Simulation summary

IrIn6 intermetallic (space group No. 123), at a pressure of 4 GPa by WC+SOC (remark: doubtful) -> density of states within about 0.2 eV of the Fermi level 0.477 states/eV per atom
1T-PdSe2, at a pressure of 5 GPa by hybrid DFT (HSE06) -> density of states within about 0.2 eV of the Fermi level 0.306 states/eV per atom
TaAlCu4 intermetallic (space group No. 216) by HISS -> density of states within about 0.2 eV of the Fermi level 0.657 states/eV per atom
YRhCuZn intermetallic (space group No. 216) by PBEsol+SOC -> density of states within about 0.2 eV of the Fermi level 0.571 states/eV per atom, mean Fermi velocity 5.557 10⁵ m/s
CsCl-type FeSi, (110) biaxial strain, ε = +1% by hybrid DFT (HSE06) (remark: doubtful: the average over energy may be far from the value at the Fermi level itself, and can even change the other way) -> density of states within about 0.2 eV of the Fermi level 0.047 states/eV per atom
La2AsSe (space group No. 59) by DFT (r2SCAN) -> density of states within about 0.2 eV of the Fermi level 0.370 states/eV per atom, shear modulus (Hill average) 41.19 GPa, Young's modulus (Hill average) 103.5 GPa, Poisson's ratio (Hill average) 0.257, longitudinal speed of sound in a polycrystal 4.518 km/s, transverse speed of sound in a polycrystal 2.586 km/s
YZrZn2 intermetallic (space group No. 225) by AM05 -> density of states within about 0.2 eV of the Fermi level 1.085 states/eV per atom, mean Fermi velocity 2.349 10⁵ m/s
RhIn2 intermetallic (space group No. 225) by hybrid DFT (HSE06) -> density of states within about 0.2 eV of the Fermi level 0.408 states/eV per atom, mean Fermi velocity 11.00 10⁵ m/s
AgCu2Al intermetallic (space group No. 40), constrained to the AgCu2Sn lattice by hybrid DFT (HSE06) -> density of states within about 0.2 eV of the Fermi level 0.297 states/eV per atom
Ta3In (space group Pm-3n) by PBEsol+SOC -> density of states within about 0.2 eV of the Fermi level 1.503 states/eV per atom
C11b Cr2Al (space group I4/mmm), +2% uniaxial strain along [100], other dimensions held by hybrid DFT (HSE06) -> density of states within about 0.2 eV of the Fermi level 0.465 states/eV per atom, mean Fermi velocity 4.888 10⁵ m/s, energy relative to the unstrained cell 6.325 meV/atom, uniaxial stress, positive in tension 7.873 GPa
yttrium platinum telluride (Y2Pt2Te) (space group No. 187) by DFT (r2SCAN) -> density of states within about 0.2 eV of the Fermi level 1.103 states/eV per atom, Drude plasma energy (mean over directions) 3.166 eV, Drude plasma energy (in the basal plane) 3.387 eV, Drude plasma energy (along c) 2.670 eV, resistivity times mean free path, ρλ (mean over directions) 14.32 10⁻¹⁶ Ω m², resistivity times mean free path, ρλ (in the basal plane) 11.27 10⁻¹⁶ Ω m²
Pt2CdCu intermetallic (space group No. 99), constrained to the Pt2AuCu lattice by r2SCAN-L -> density of states within about 0.2 eV of the Fermi level 0.467 states/eV per atom, mean Fermi velocity 7.155 10⁵ m/s
Ta2Zr2Ru intermetallic (space group No. 139) by BLYP -> density of states within about 0.2 eV of the Fermi level 1.159 states/eV per atom
ZrTaRu intermetallic (space group No. 107) by hybrid DFT (HSE06) -> density of states within about 0.2 eV of the Fermi level 0.289 states/eV per atom, mean Fermi velocity 7.280 10⁵ m/s
La2Y2PSbBi2 (space group P2/m) by optB88-vdW -> density of states within about 0.2 eV of the Fermi level 0.151 states/eV per atom
HfZrSe3Te (space group No. 156), -2.25% [1-100] uniaxial strain by DFT (PBEsol) -> density of states within about 0.2 eV of the Fermi level 0.195 states/eV per atom
fluorite-type CoSi2 (space group No. 225), (111) biaxial strain, ε = +1% by DFT (PBEsol) -> density of states within about 0.2 eV of the Fermi level 0.349 states/eV per atom, mean Fermi velocity 7.364 10⁵ m/s, Drude plasma energy (mean over directions) 6.390 eV, Drude plasma energy (in the basal plane) 6.367 eV, Drude plasma energy (along c) 6.436 eV, resistivity times mean free path, ρλ (mean over directions) 9.341 10⁻¹⁶ Ω m² [experimental value: unstrained CoSi2 (Fm-3m): plasma energy = 5.8 eV (optical)]
Cu2CdPbS2Te2 (space group No. 42), at a pressure of 2 GPa by r2SCAN+rVV10 -> density of states within about 0.2 eV of the Fermi level 0.237 states/eV per atom
gallium tin telluride (Ga2SnTe4) (space group No. 12), constrained to the Ga2GeTe4 lattice by AM05 -> density of states within about 0.2 eV of the Fermi level 0.336 states/eV per atom
Ta3Au intermetallic (space group No. 65) by HSEsol -> density of states within about 0.2 eV of the Fermi level 0.593 states/eV per atom, mean Fermi velocity 4.621 10⁵ m/s
CaPdAgGa intermetallic (space group No. 160) by TASK -> density of states within about 0.2 eV of the Fermi level 0.427 states/eV per atom, mean Fermi velocity 7.962 10⁵ m/s
Mo2GaC MAX phase, uniaxial ε_[1-100] = +2%, ε⊥ = 0 by DFT (r2SCAN) -> density of states within about 0.2 eV of the Fermi level 0.555 states/eV per atom, energy relative to the unstrained cell 4.929 meV/atom, uniaxial stress, positive in tension 5.875 GPa
titanium nickel silicide (TiNiSi4) (space group No. 166) by hybrid DFT (HSE06) -> density of states within about 0.2 eV of the Fermi level 0.261 states/eV per atom, shear modulus (Hill average) 83.13 GPa, Young's modulus (Hill average) 209.8 GPa, elastic constant C11 239.4 GPa, elastic constant C12 118.0 GPa, elastic constant C13 73.03 GPa
TiZn3 (space group P63/mmc) by rMS-RPBEl -> density of states within about 0.2 eV of the Fermi level 0.475 states/eV per atom
CaPt4Ag intermetallic (space group No. 216) by optB88-vdW -> density of states within about 0.2 eV of the Fermi level 0.597 states/eV per atom
hexagonal MnCoGe, (10-10) biaxial strain, ε = +2.4% by TM -> density of states within about 0.2 eV of the Fermi level 0.688 states/eV per atom, spin polarisation near the Fermi level -10.51 %, largest spin moment on one atom 3.347 μB [experimental value: MnCoGe (hexagonal Ni2In-type, P63/mmc): ordered moment = 2.4 μB (for Mn, NMR)]
TiPSe (space group No. 71), constrained to the ZrPSe lattice by DFT (PBEsol) -> density of states within about 0.2 eV of the Fermi level 0.214 states/eV per atom
gallium aluminum oxide (GaAlO2) (space group No. 166), +2.4% [1-100] uniaxial strain by DFT (PBEsol) -> density of states within about 0.2 eV of the Fermi level 0.031 states/eV per atom, energy relative to the unstrained cell 5.451 meV/atom, uniaxial stress, positive in tension 6.828 GPa
TaNb2 intermetallic (space group No. 63) by r2SCAN+SOC -> density of states within about 0.2 eV of the Fermi level 1.414 states/eV per atom
ZrPt2Cu intermetallic (space group No. 139), constrained to the TiPt2Cu lattice by DFT (PBEsol) -> density of states within about 0.2 eV of the Fermi level 0.348 states/eV per atom, mean Fermi velocity 6.022 10⁵ m/s
scandium telluride (ScTe) (space group No. 194), at a pressure of 3 GPa by MS2 -> density of states within about 0.2 eV of the Fermi level 0.505 states/eV per atom